Simulation summary

When AgGaTe2 (silver gallium ditelluride) in C2/m (cell parameters taken from AuGaTe2) is calculated with DFT (PBE), the average DOS within approximately ±0.2 eV of the Fermi level is 0.539 states/eV per atom and the mean magnitude of the group velocity on the Fermi surface is 6.602 10⁵ m/s.
We ran DFT (PBEsol) on NiAs-type baria in P6_3/mmc and found that its total (electronic + ionic) dielectric constant is 26.3. Experiment gives BaO (Fm-3m) a static permittivity of 34 (298 K).
We ran DFT (PBE) on NaLiClBr in R3m (-2.25% [0001] uniaxial strain, lateral dimensions fixed) (remark: doubtful) and found that its directionally averaged hole effective mass (harmonic mean) is 1.054 m_e.
When MnZnO2 in I4_1/amd is calculated with MACE-MPA-0 (machine-learned potential), the elastic modulus C44 is 79.86 GPa.
We ran DFT (r2SCAN) on ceria (ceric oxide) and found that its V/N is 13.4 Å^3/atom. As measured, it has a volume of 13.18 Å³/atom (298 K, diffraction).
We ran DFT (r2SCAN) on Li3Ga in Fm-3m and found that its average DOS within approximately ±0.2 eV of the Fermi level is 0.373 states/eV per atom.
We ran GLLB-SC on InAlP2 in P3m1 ([1-100] axis strained uniaxially by +3%) and found that its directionally averaged hole effective mass (harmonic mean) is 0.330 m_e.
We ran MACE-MPA-0 (machine-learned potential) on FeGa2Te4 in P-42m and found that its V/N is 31.2 Å^3/atom.
When TaNbO5 in Pm ([100] axis strained uniaxially by -1.5%) is calculated with DFT (PBEsol) (remark: doubtful), the directionally averaged hole effective mass (harmonic mean) is 2.139 m_e.
We ran rigid-ion Morse (force field) on Li2GeO3 (lithium metagermanate) in Cmc2_1 ((010)-plane biaxial strain: -0.5%) (remark: without LO-TO splitting) and found that its highest Γ-point phonon frequency is 914 1/cm.
When orthorhombic strontium tin oxide in Pnma is calculated with PBE+D3(BJ) (remark: doubtful: it includes the strain energy of another functional's geometry), the heat of formation is -2.33 eV/atom.
We ran DFT (r2SCAN) on DyNbO4 in I41/amd (remark: doubtful: it includes the strain energy of another functional's geometry) and found that its heat of formation is -3.20 eV/atom.
We ran DFT (PBE) on C14 NbMn2 and found that its unit-cell edge length a is 4.808 angstrom, its lattice parameter c is 7.892 angstrom, its density ρ is 8.526 g/cm³, its average nearest-neighbour interatomic distance is 2.511 angstrom, its minimum first-shell coordination distance d_min of Mn is 2.336 angstrom and its d_max from Mn to its first coordination shell is 2.472 angstrom. In the lab, NbMn2 (P63/mmc) shows a = 4.89, c = 7.997 Å (C14 Laves, MgZn2-type, 300 K, single crystal XRD).
When chalcopyrite CGSe in I-42d ((001)-plane biaxial strain: +3%) is calculated with WC, the wavenumber of the lowest-lying optical phonon at the Brillouin zone centre (negative if imaginary) is 55.50 1/cm.
We ran DFT (PBE) on YNbO4 (yttrium orthoniobate) in P2_1/c (+2.4% biaxial strain in (001), no Poisson relaxation) and found that its theoretical minimum direct band gap is 2.098 eV. Experimentally, unstrained YNbO4 (monoclinic fergusonite, C2/c) has a band gap of 4.55 eV (powder, UV-vis diffuse reflectance).
When Sn4SSeTe2 in Pm is calculated with PET-OMAD-S (machine-learned potential), the V/N is 27.9 Å^3/atom.